3R-MoSSe (R3m), sheet, 1 layer by HSE03 (remark: doubtful) -> ionization energy 5.59 eV
intermetallic TiCo (Pm$\bar{3}$m, No. 221) by PBEsol (remark: not the ground state) -> mean atomic volume 12.6 Å3/atom
ordered Ga$_{0.5}$Al$_{0.5}$Sb$_{0.25}$As$_{0.75}$(11$\bar{2}$0) surface (R3m, No. 160), 4.1-Å-thick slab by LDA (remark: doubtful: it includes the strain energy of another functional's geometry) -> surface energy σ 0.63 J/m^2
NiB, (001) film, about 9 Å thick, with C for the outermost B by PBEsol -> ⟨d$_{NN}$⟩ 1.879 Å, thickness between the outermost atoms 7.244 Å, nearest-neighbor distance between a substituted site and the rest of the film 1.627 Å
cesium rhenium chloride Cs$_{2}$ReCl$_{6}$ (Fm$\bar{3}$m, No. 225), S$_{Cl}$ center, substitution level 1/24 by rSCAN -> total spin magnetic moment of the cell 11 μ_B, largest local spin magnetic moment μ$_{spin}$ 2.433 μ_B
scandium indium oxide ScInO$_{3}$ (P6$_{3}$/mmc, No. 194), neutral V$_{Sc}$ center, 30-atom supercell, elemental reference states by WC (remark: doubtful: it includes the strain energy of another functional's geometry) -> E$_{f}$ 14.06 eV
AlBNP (P3m1, No. 156), neutral B$_{P}$ center, 36-site supercell by PBE0 -> computed ε(lowest unoccupied) − ε(highest occupied) 1.020 eV
ordered Sc$_{0.6}$In$_{0.4}$N (I4/mmm, No. 139) by LDA (remark: doubtful: it includes the strain energy of another functional's geometry) -> formation energy from the elements -1.39 eV/atom
defect chalcopyrite HgGa2S4 (I-4), Zn substituting for Hg, 1 in 5 by LDA (remark: doubtful: it includes the strain energy of another functional's geometry) -> substitutional energy -1.29 eV
HP3-SiS$_{2}$, neutral S$_{Si}$ center, supercell of 24 atoms, under silicon-rich conditions by PET-OMat-S (machine-learned potential) -> E$_{f}$ 5.24 eV
tantalum carbide TaC, (110) thin film, approximately 8 Å thick by PBEsol -> work function Φ 4.19 eV
ordered Sn$_{0.25}$Ge$_{0.5}$Si$_{0.25}$O$_{2}$ (C2, No. 5), Al$_{Ge}$ center, substitution level 1/4 by PBE -> total spin magnetic moment of the cell 1 μ_B, largest local spin magnetic moment μ$_{spin}$ 0.167 μ_B
ordered W$_{0.75}$Mo$_{0.25}$Te$_{2}$ (P$\bar{6}$m2, No. 187), neutral V$_{W}$ center (site 2 of 2), 36-site supercell by rev-vdW-DF2 (remark: doubtful) -> total spin magnetic moment of the cell 0.251 μ_B, largest local spin magnetic moment μ$_{spin}$ 0.078 μ_B
Au(111) surface, 11.8-Å-thick slab by EAM (force field) -> surface energy σ 0.79 J/m^2 [experimental value: Au (fcc, Fm-3m): mean surface energy = 1.4 J/m²]
Ta4Nb2CN2 (P1) by MACE-MPA-0 (machine-learned potential) -> bulk modulus K 279 GPa
boehmite (HAlO$_{2}$) (Cmc2$_{1}$, No. 36), neutral V$_{H}$ center, +0.8% biaxial strain in the (010) plane, 32-atom supercell by PBE+D3 -> computed largest eigenvalue gap in the neighborhood of the Fermi level 5.052 eV, computed ε(lowest unoccupied) − ε(highest occupied) 0.183 eV
Ti$_{2}$CN (R$\bar{3}$m, No. 166), O$_{C}$ center, substitution level 1/7 by PBEsol -> N(E) within ~0.4 eV of E$_{F}$ 0.323 states/eV per atom
lithium silver bismuth antimonide Li$_{8}$Ag$_{4}$Bi$_{3}$Sb (P$\bar{4}$3m, No. 215) by r2SCAN (remark: doubtful: the cell and its end members may not have kept one structure) -> E$_{mix}$ (ref. Li$_{2}$AgBi and Li$_{2}$AgSb, both F$\bar{4}$3m) 1.257 meV atom⁻¹
monoclinic Sb2SeSTe (P2/m, no. 10), aluminum-for-antimony substitution (next to 2 S, 1 Se and 3 Te), 1 of 16 replaced by r²SCAN+rVV10 -> computed largest eigenvalue gap in the neighborhood of the Fermi level 0.775 eV, computed ε(lowest unoccupied) − ε(highest occupied) 0.775 eV
ordered GaSe$_{0.5}$S$_{0.5}$(110) surface (Pmn2$_{1}$, No. 31), 10.4-Å-thick slab by r2SCAN -> surface energy σ 0.52 J/m^2
MoSe2 (P63/mmc), under -3% of biaxial strain in the (0001) plane by PBE+D3(BJ) -> a 3.180 Å, cell length c 12.87 Å [experimental value: unstrained MoSe2 (2H hexagonal, P63/mmc): a = 3.289, c = 12.96 Å (single crystal, single-crystal XRD)]
ordered AlP$_{0.2}$As$_{0.6}$Sb$_{0.2}$(11$\bar{2}$0) surface (R3m, No. 160), 4.0-Å-thick slab by r2SCAN -> ionization energy 5.88 eV
Ti2TaCo9 (P4/mmm), Al substituting for Co (site 4 of 4), 11.1% Al by SCAN -> N(E) within ~0.4 eV of E$_{F}$ 0.757 states/eV per atom
HfTeF2 (P4/mmm), Zr substituting for Hf, 1 in 8 by PBEsol -> a 4.134 Å, cell length c 5.481 Å, average bond length at the dopant site (4 nearest neighbors) 2.081 Å, change in average atomic volume 0.185 %
CaTiSiO5 (C2/c), neutral Ca vacancy, 32-atom cell by r2SCAN -> total spin magnetic moment of the cell 2 μ_B, largest local spin magnetic moment μ$_{spin}$ 0.506 μ_B
lead titanium chloride PbTiCl$_{6}$ (R3, No. 146), two-dimensional structure, 1-layer by PBE+D3(BJ) (remark: doubtful) -> electron affinity (EA) 5.53 eV
Ga$_{6}$AsSb$_{5}$ (Cm, No. 8) by r2SCAN -> a 15.92 Å, cell parameter along the b axis 4.267 Å, cell length c 10.21 Å
Zr4Co7Ge6 (Im-3m), Hf substituting for Zr, 25% Hf by PBEsol -> N(E) within ~0.4 eV of E$_{F}$ 0.537 states/eV per atom
gallium aluminum arsenide GaAl$_{2}$As$_{3}$ (P3m1, No. 156), (11$\bar{2}$0) slab, 8.0-Å-thick slab by r²SCAN+D4 -> electron affinity (EA) 4.14 eV
CuGa$_{2}$SiN$_{4}$ (P$\bar{6}$m2, No. 187), Sb$_{Si}$ center, substitution level 1/4 by MACE-MPA-0 (machine-learned potential) -> substitutional energy 3.36 eV
ZnSiO$_{3}$ (R32, No. 155) by LDA -> computed largest eigenvalue gap in the neighborhood of the Fermi level 3.278 eV, computed ε(lowest unoccupied) − ε(highest occupied) 3.278 eV
cobalt copper silicide CoCuSi$_{2}$, (010) thin film, ~11 Å thick, indexed on the ordered crystal's axes, outermost Cu replaced by Au by r2SCAN -> work function Φ 4.22 eV